* monoclinic InSnIBr$_{2}$ (space group C2/m, No. 12): r2SCAN+SOC calculated VBM–CBM gap 1.64 eV
* tetragonal AuCd$_{2}$AlSe$_{4}$ (space group I-42m, No. 121): MN15 calculated VBM–CBM gap 2.55 eV
* Cd3Zn3S4Se2 (space group P3m1): WC calculated VBM–CBM gap 1.03 eV
* InAl2NP2 (space group Imm2), +3% biaxial strain in the (001) plane, other dimensions held: HSE06 calculated VBM–CBM gap 1.56 eV
* Pb3SnSeTe3 (space group P4/mmm), +1% biaxial strain in the (001) plane: r2SCAN (remark: doubtful: the gap is so narrow that the bands may be crossed or inverted) calculated VBM–CBM gap 0.13 eV
* cubic RuRh$_{7}$ (space group Fm-3m, No. 225): PBEsol calculated VBM–CBM gap 0.00 eV
* rhombohedral Ge$_{3}$Si$_{7}$ (space group R3m, No. 160), +1.5% isotropic strain within the (0001) plane: B3PW91 calculated VBM–CBM gap 1.46 eV [experimental value: Si0.7Ge0.3 (alloy, amorphous): optical gap = 1.5 eV (film, hydrogenated (a-SiGe:H), Tauc plot)]
* tetragonal Hf$_{4}$Pd (space group I4/mmm, No. 139), fixed Ti$_{4}$Pd cell: BLYP calculated VBM–CBM gap 0.00 eV
* orthorhombic Pb$_{8}$SSe$_{6}$Te (space group Cmmm, No. 65): HISS+SOC calculated VBM–CBM gap 0.25 eV
* Mg2SiSe4 (space group Fd-3m): WC (remark: doubtful: the gap is so narrow that the bands may be crossed or inverted) calculated VBM–CBM gap 0.06 eV
* InGaAl2P4 (space group P3m1): PBEsol calculated VBM–CBM gap 1.07 eV
* tetragonal Ni$_{4}$Ga$_{3}$Ge (space group P4/mmm, No. 123): PBEsol calculated VBM–CBM gap 0.00 eV
* tetragonal ScRh$_{2}$PtB (space group P4/mmm, No. 123): HSE06 calculated VBM–CBM gap 0.00 eV
* monoclinic In$_{4}$N$_{2}$PAs (space group Pm, No. 6): HSE06 calculated VBM–CBM gap 0.00 eV
* tetragonal ScAlN$_{2}$ (space group P-4m2, No. 115), +1% isotropic strain within the (001) plane: evGW0@r2SCAN calculated VBM–CBM gap 3.49 eV
* monoclinic NaAsH$_{2}$ (space group Cm, No. 8): PBE0 calculated VBM–CBM gap 2.89 eV
* tetragonal KNaMgTe$_{2}$ (space group I-4m2, No. 119): HSE12 calculated VBM–CBM gap 2.72 eV
* monoclinic PbSiGe$_{4}$ (space group Cc, No. 9): r2SCAN calculated VBM–CBM gap 0.00 eV
* K2BaTa2O7 (space group I4/mmm), at 8 GPa: optB88-vdW calculated VBM–CBM gap 2.17 eV
* NbHfB2 (space group Amm2): HSE06 calculated VBM–CBM gap 0.00 eV
* trigonal LiAgPbF$_{6}$ (space group P312, No. 149): DD-r2SCANH+SOC calculated VBM–CBM gap 4.53 eV
* GaAl5P5As (space group Cm), +1% biaxial strain in the (001) plane: HISS calculated VBM–CBM gap 2.48 eV
* trigonal Ti$_{3}$MoGe$_{2}$ (space group P-3m1, No. 164): revTPSS calculated VBM–CBM gap 0.00 eV
* trigonal MgCdSSe (space group P3m1, No. 156): TPSSh calculated VBM–CBM gap 2.23 eV
* Pd3MoSe5 (space group R3): SOGGA calculated VBM–CBM gap 0.00 eV
* monoclinic Al$_{2}$Te$_{3}$Se$_{2}$ (space group Cm, No. 8): PBEsol calculated VBM–CBM gap 1.10 eV
* rhombohedral SrSc$_{2}$SnO$_{6}$ (space group R3, No. 146), P = 4 GPa: r2SCAN+SOC calculated VBM–CBM gap 3.98 eV
* cubic Cs$_{2}$NaZnF$_{6}$ (space group Fm-3m, No. 225), P = 4 GPa: PBEsol calculated VBM–CBM gap 0.00 eV
* orthorhombic copper(I) dicyanamide (CuC$_{2}$N$_{3}$) (space group Cmcm, No. 63), +1% isotropic strain within the (010) plane: HISS calculated VBM–CBM gap 4.39 eV
* α-MgCl2 (space group R-3m): optPBE-vdW calculated VBM–CBM gap 5.48 eV [experimental value: band gap = 7.5 eV (estimated from Cl K X-ray emission and absorption spectra)]
* cubic zinc sulfide: HSE06 calculated VBM–CBM gap 3.32 eV [experimental value: band gap = 3.6 eV (β, 0 K)]
* tetragonal MgZnTe$_{2}$ (space group P-4m2, No. 115), +1.2% [001] uniaxial strain: TM calculated VBM–CBM gap 1.88 eV